Computed values

At the r2SCAN meta-GGA level, Ti-site Ag in CsCl-type CoTi (substituted fraction x = 1/16) shows a lattice constant a of 2.986 Å, a mean distance from the doped site to its 8 nearest neighbours of 2.694 Å and a change in volume per atom of -0.187 %.
According to HSE06 hybrid DFT, CN<sub>4</sub>Si<sub>2</sub> (space group Aea2) has a lattice constant a of 5.485 Å, a lattice constant b of 13.90 Å and a lattice constant c of 4.858 Å. In experiments on CN4Si2 (Aea2), a = 5.44, b = 13.58, c = 4.81 Å (powder, diffraction, on the paper's own axes).
At the r2SCAN meta-GGA level, GaRuSr<sub>2</sub> (space group R3m) shows a lattice constant a of 4.276 Å and a lattice constant c of 25.03 Å.
At the r2SCAN+rVV10 level, InS<sub>2</sub>Sb (space group Cm) shows a lattice constant a of 6.755 Å, a lattice constant b of 3.900 Å, a lattice constant c of 8.094 Å, a density of 4.876 g/cm³, a mean distance to the nearest neighbour of 2.772 Å and a mean distance from Sb to its 6 nearest neighbours of 2.769 Å.